Calculated properties

1. Al2Nb2Ti3 (0001) (#166), 20.0 Å thin film: DFT (r2SCAN) work function 3.09 eV
2. WTiTaZrC4 (#8): DFT (r2SCAN) formation energy -0.71 eV per atom
3. Pt3RhRu4 (#99): hybrid DFT (HSE06) density of states within about 0.2 eV of the Fermi level 0.836 states/eV per atom
4. CrLiCs2I6 (#164): PBEsol+DMFT largest lasting moment of a d shell in the paramagnet 3.388 μB, largest instantaneous moment of a d shell 3.565 μB
5. InCuAg4 (#123), Pd_Ag defect (13-fold site), 1-in-16 replacement: DFT (r2SCAN) density of states within about 0.4 eV of the Fermi level 0.295 states/eV per atom
6. Ir5Cr (#38): DFT (PBEsol) volume 13.6 Å³ per atom
7. Hf3Ti3TeS5Se6 (P31m), close pair: HSE06+D3(BJ) (remark: doubtful: it includes the strain energy of another functional's geometry) interaction energy of the pair (negative for attraction) -0.027 eV
8. TlLi2AsS4 (#121): HSE12+SOC computed smallest direct gap 2.701 eV, hole mass (harmonic mean over directions) 0.692 m_e
9. BaSrNi2O6 (P-6m2): r2SCAN+rVV10 formation energy -2.00 eV per atom
10. ZnHgCdTe3 (#156): r2SCAN+D4 computed widest gap near the Fermi level 0.537 eV, computed gap between filled and empty levels 0.537 eV
11. SnI2O6F2 (#4), neutral Va_F defect (site 2 of 2), 44-atom supercell, elemental reference states: r2SCAN+rVV10 formation energy 4.69 eV
12. Hg2BeTe3 (100) (#36), 6.5 Å thin film: DFT (r2SCAN) surface energy 0.16 J/m²
13. TaAgO3 (#127): hybrid DFT (HSE06) volume 12.2 Å³ per atom [experimental value: TaAgO3 (R3c): volume = 12.10 Å³/atom (diffraction)]
14. Ga2Co7La3 (#12), Hg_Ga defect, 1-in-6 replacement: DFT (PBEsol) substitution energy 1.57 eV
15. Ti5MoCo4 (P4/mmm), neutral Ti vacancy (site 2 of 3), 40-atom cell: DFT (PBEsol) density of states within about 0.4 eV of the Fermi level 1.006 states/eV per atom
16. RbK2P (Fm-3m), (110) surface, 16.8 Å film: DFT (PBEsol) surface energy 0.28 J/m²